First-principles data

Ag2ReCl6 in Fm-3m | GW (G0W0 from r2SCAN) | median energy of the optical transitions 8.833 eV
InGa4P2As3 in Imm2 | SCAN | mean electron mass 0.06 m_e
V5MoFe4 in P4/mmm | GGA-PBEsol | energy of formation -0.14 eV/atom
LaScP2 in R-3m | HSE06 hybrid DFT (remark: doubtful: it includes the strain energy of another functional's geometry) | energy of formation -1.68 eV/atom
Pb4ZnSeTe4 in I4/mmm | HSE06 hybrid DFT | computed band gap 0.94 eV
C4H7N3S2 in P2_1/c | rMS-RPBEl (remark: doubtful: the cells may differ in a second way, such as a distortion that only some of them made, so their differences needn't come from the stated change) | mean electron mass 0.92 m_e
AlB6P7 in R3 | vdW-DF-C09 | computed band gap 1.21 eV
Co2Pt2Ni7 in C2/m | PET-OMat-S (machine-learned potential) | bulk modulus 204 GPa
Sc4SbS2 in Cmcm, -1.5% biaxial strain in the (001) plane | HSE06 hybrid DFT | density of states within about 0.4 eV of the Fermi level 0.392 states/eV per atom | energy relative to the unstrained cell 4.278 meV/atom | mean in-plane stress, positive in tension -2.342 GPa
Sr3Pd3Ga2Sn in Imm2 | SevenNet-l3i5 (machine-learned potential) | energy of formation -0.66 eV/atom
PdFe in Pm-3m | DFT-LDA (remark: not the ground state) | volume 13.0 Å³/atom
chalcopyrite CuAlS2, +1% biaxial strain in the (001) plane | r2SCAN meta-GGA | computed smallest direct gap 2.217 eV; vs experiment: unstrained CuAlS2 (chalcopyrite, I-42d): band gap 3.5 eV (direct)
RuPtAgAl in F-43m | r2SCAN meta-GGA | net moment 0.39 μB/atom
FePt3Co12 in P4/mmm | EAM (force field) | volume 11.7 Å³/atom
InSiO3 in P-31m | r2SCAN meta-GGA | elastic constant C13 79.23 GPa | elastic constant C33 187.1 GPa | elastic constant C44 44.27 GPa | Poisson's ratio (Hill average) 0.305 | longitudinal speed of sound in a polycrystal 6.741 km/s | transverse speed of sound in a polycrystal 3.570 km/s
C12H10Cl2HgN2O4 in P-1, -1.5% biaxial strain in the (001) plane | r2SCAN+D3(BJ) | volume 10.8 Å³/atom; vs experiment: unstrained C12H10Cl2HgN2O4 (P-1): volume 11.63 Å³/atom (298 K, diffraction)
SiGeS4 in C2 | DFT-LDA (remark: doubtful: it includes the strain energy of another functional's geometry) | energy relative to the I-4 order 2.660 meV/atom
4Hb-TaSe2 in P6_3/mmc | rev-vdW-DF2 | density of states within about 0.4 eV of the Fermi level 0.555 states/eV per atom
LuAu2Sn in Fm-3m | DFT-LDA | density of states within about 0.4 eV of the Fermi level 0.339 states/eV per atom
OsB2 in Pmmn, on the lattice of FeB2 | r2SCAN meta-GGA | mean distance to the nearest neighbour 1.841 Å | mean distance from the Os site to its 8 nearest neighbours 2.081 Å
Hf2PtSi2 in Immm | PET-OMat-S (machine-learned potential) | bulk modulus 162 GPa
Hg2Be2S3Te in Cm | GGA-PBEsol | onset of strong absorption (10 per μm) 2.244 eV | reflectance at 589 nm 29.37 % | refractive index at 589 nm 3.315 | extinction coefficient at 589 nm 0.391 | refractive index at 193 nm 2.065 | extinction coefficient at 193 nm 2.265
In7AlP8 in Amm2 | PET-MAD-S 1.6 (machine-learned potential) | lowest optical phonon at the zone centre (negative if imaginary) 53.98 cm⁻¹
VFe in Imma | GGA-PBEsol | density of states within about 0.2 eV of the Fermi level 1.165 states/eV per atom | mean Fermi velocity 2.478 10⁵ m/s | spin polarisation near the Fermi level 26.82 % | shear modulus (Hill average) 84.38 GPa | Young's modulus (Hill average) 220.9 GPa | largest spin moment on one atom 0.986 μB; vs experiment: VFe (Pm-3m): ordered moment 0.91 μB (for Fe, ordered alloy, average Fe moment); VFe (Pm-3m): shear modulus 65.6 GPa (ultrasonic pulse-echo)